{"formula": "In5P3As2(11-20) surface", "sg": "R-3m", "case": "5.8 Å slab", "xc": "DFT (r2SCAN)", "surface energy σ [J/m²]": 0.65}
{"formula": "CaGaAl2", "case": "(001)-oriented film, slab thickness of about 11 Å, surface indexed in the ordered cell", "xc": "DFT-LDA", "remark": "doubtful", "N(E) within ~0.2 eV of EF [states/eV per atom]": 0.443}
{"formula": "WMoRu6(0001) surface", "sg": "P-3m1", "case": "8.6 Å slab", "xc": "r2SCAN+SOC", "E_vac − EF [eV]": 4.74}
{"formula": "ScRu2CP", "sg": "Cmcm", "xc": "DFT (PBEsol)", "N(E) within ~0.4 eV of EF [states/eV per atom]": 0.414}
{"formula": "CsNaC2", "sg": "Pbcm", "case": "N substituting for C (5-fold site), 1 in 16", "xc": "mBEEF", "remark": "doubtful: it includes the strain energy of another functional's geometry", "substitution energy [eV]": -0.44}
{"formula": "Hf2Pd9Sn", "sg": "P4/mmm", "case": "Zr_Hf defect, substitution level 1/4", "xc": "r2SCAN+SOC", "N(E) within ~0.4 eV of EF [states/eV per atom]": 0.170}
{"formula": "Rh2PdSn(100) surface", "sg": "I4/mmm", "case": "6.1 Å slab", "xc": "DFT (PBEsol)", "surface energy σ [J/m²]": 1.84}
{"formula": "Ti3CoS6(11-20) surface", "sg": "R-3", "case": "8.6 Å slab", "xc": "DFT (PBEsol)", "surface energy σ [J/m²]": 0.81}
{"formula": "TaMoCo3Al7", "sg": "P1", "case": "Pb_Al defect (next to 10 Al, 1 Mo and 1 Ta), substitution level 1/21", "xc": "MACE-MPA-0 (machine-learned potential)", "substitution energy [eV]": 2.20}
{"formula": "NaErCl4", "sg": "P2/c", "case": "(001) surface, 10.2 Å film", "xc": "PBEsol+SOC", "surface energy σ [J/m²]": 0.30}
{"formula": "Ca2YLu3O8", "sg": "Cm", "xc": "DFT (PBEsol)", "electron effective mass [m_0]": 0.75}
{"formula": "NiV2F12", "sg": "P-1", "case": "2D sheet, layer number N = 1", "xc": "r2SCAN+rVV10", "cleaving energy [J/m²]": 0.26}
{"formula": "Cs4CrTe4", "sg": "I-42m", "xc": "DFT (PBEsol)", "minimum optical phonon frequency ω_min at the Γ point (imaginary modes negative) [cm⁻¹]": 28.77}
{"formula": "α-SnO", "case": "2D sheet, N = 3 layers", "xc": "DFT (r2SCAN)", "computed band gap [eV]": 0.63, "experiment": "SnO (P4/nmm): optical gap = 4.2 eV (nanostructure, 1 layer, electron energy-loss onset)"}
{"formula": "NbNiSi", "sg": "Pnma", "xc": "DFT (r2SCAN)", "V/N [Å³/atom]": 13.4}
{"formula": "Pd2B", "sg": "Pnnm", "case": "Li_Pd defect, substitution level 1/16", "xc": "DFT (PBEsol)", "substitution energy [eV]": 0.53}